Sr2ThS3 (P-3m1) by PBEsol => calculated bandgap energy 0.00 eV
V2AuC (P63/mmc) by r²SCAN => calculated bandgap energy 0.00 eV
Ag2ZnSiS4 (Pc) by HSE06 => calculated bandgap energy 2.96 eV [measured: optical gap 3.28 eV]
Sr3SnTe4 (Pm-3m) by HSE06 => calculated bandgap energy 1.01 eV
SbSI (P3m1) by G0W0 with spin-orbit coupling => calculated bandgap energy 1.62 eV [measured: SbSI (paraelectric orthorhombic Pnma): band gap 1.89 eV (single crystal, 300 K, optical absorption spectroscopy)]
KAgNb2O6 (R3) by HSE06 => calculated bandgap energy 3.60 eV
Li7Ag2As3 (I-4m2) by HSE06 => calculated bandgap energy 1.12 eV
rhombohedral BaTiO3 (R3m) by GW (G₀W₀@r2SCAN) => calculated bandgap energy 4.25 eV [measured: BaTiO3 (P4mm): band gap 3.05 eV (approximate value)]